Calculated properties

crystal  space group  system  method  remark  result  experimental value
TiMnRhGe  F-43m  +1.6% biaxial strain in the (001) plane, other dimensions held  r2SCAN meta-GGA  -  calculated energy band gap 0.30 eV  -
monoclinic Nb7 Ta2  C2/m  -  DFT (PBEsol)  -  atomic volume 17.6 A^3/atom  -
trigonal P1 Rb1 Sn1  P3m1  -  PET-OMat-S (machine-learned potential)  -  lowest zone-center optical phonon frequency (negative if imaginary) 66.94 1/cm  -
rhombohedral ordered Cd0.2Zn0.8Te  R3m  -  Stillinger-Weber (force field)  -  atomic volume 29.4 A^3/atom  -
tetragonal Al2 Cu1 Mo1  P4/mmm  -  WC  -  D(E) averaged from about 0.2 eV below to about 0.2 eV above E_F 0.565 states/eV per atom  -
triclinic Ca1 Ge1 O7 Si1 Zr1  P1  -  DFT (PBEsol)  doubtful: the cell and its end members may not have kept one structure  mixing enthalpy with respect to C2 CaZrSi2O7 and C2 CaZrGe2O7 1.459 meV atom⁻¹  -
monoclinic Cs3 In2 La1 S6  Cm  -  PET-OMat-S (machine-learned potential)  -  lowest zone-center optical phonon frequency (negative if imaginary) 49.30 1/cm  -
monoclinic As3 Ba4 Bi1 In1 Tl3  Cm  -  r2SCAN meta-GGA  -  longitudinal acoustic velocity (polycrystalline average) 2.915 km/s; shear sound speed (polycrystalline) 1.649 km/s; θ_D from elastic constants 165.9 K  -
rhombohedral Ca4 H1 I1 N2  R-3m  -  LDA (VWN)  -  directionally averaged hole effective mass (harmonic mean) 0.553 mₑ  -
monoclinic ordered Y2Hf0.5Zr0.5N3  C2/m  -  DFT (PBEsol)  -  D(E) averaged from about 0.4 eV below to about 0.4 eV above E_F 0.187 states/eV per atom  -
MgSiSb2  Pna21  -  optB88-vdW  -  calculated lowest direct bandgap 0.753 eV  -
rhombohedral Ge1 S1 Sc2  R-3m  -  PET-OMat-S (machine-learned potential)  without LO-TO splitting  maximum zone-center phonon frequency (no LO-TO splitting) 278 1/cm  -
MoNb2TaC4  Pmm2  -  PET-OMat-S (machine-learned potential)  -  isotropic shear modulus μ (Hill approximation) 169.6 GPa; polycrystalline Young's modulus (Hill) 426.9 GPa; Hill-averaged Poisson ratio 0.259; longitudinal acoustic velocity (polycrystalline average) 7.406 km/s; shear sound speed (polycrystalline) 4.225 km/s; θ_D from elastic constants 625.5 K  -
VRh  Pmma  -  HSE03  -  atomic volume 13.3 A^3/atom  VRh (P4/mmm): volume = 13.58 Å³/atom (diffraction)
Ti2ZrNi4Sb4  I-42m  +1.5% shear strain between [100] and [001]  HSE06 hybrid DFT  -  lowest zone-center optical phonon frequency (negative if imaginary) 102.8 1/cm  -
tetragonal Au1 Ni2  I4/mmm  -  r2SCAN meta-GGA  without LO-TO splitting  maximum zone-center phonon frequency (no LO-TO splitting) 257 1/cm  -
Cr3Si-type Nb3Rh  -  biaxial ε_∥ = +0.75%, (001) plane  r2SCAN-L  -  D(E) averaged from about 0.2 eV below to about 0.2 eV above E_F 0.741 states/eV per atom; E_strained − E_unstrained 2.347 meV atom⁻¹; average in-plane stress (tensile positive) 3.126 GPa  -
tetragonal Ag1 Cu1 Mn1 Si1 Te4  I-4  -  r2SCAN meta-GGA  -  D_calc 5.495 g/cm^3; mean NN distance 2.606 angstrom; a-axis lattice constant 6.184 angstrom; unit-cell parameter c 12.09 angstrom; mean distance d_avg of the 4 nearest atoms from the Mn site 2.767 angstrom  -
cubic Co1 Cr1 Ta2  Fm-3m  -  r2SCAN meta-GGA  -  atomic volume 14.5 A^3/atom  -
MgCu4In  F-43m  -  rVV10  -  D(E) averaged from about 0.2 eV below to about 0.2 eV above E_F 0.458 states/eV per atom  -
CdInSbSe  R3m  -  r2SCAN meta-GGA  without LO-TO splitting  maximum zone-center phonon frequency (no LO-TO splitting) 188 1/cm  -
CdI2-type HfSe2  -  at p = 2 GPa  SCAN+rVV10  -  atomic volume 23.7 A^3/atom  -
rhombohedral Hf1 O6 Si1 Sn2  R3  -  HSE06 hybrid DFT  -  calculated lowest direct bandgap 4.210 eV  -
tetragonal Pt2 Ta5 Ti1  P-4m2  -  r2SCAN meta-GGA  -  atomic volume 17.0 A^3/atom  -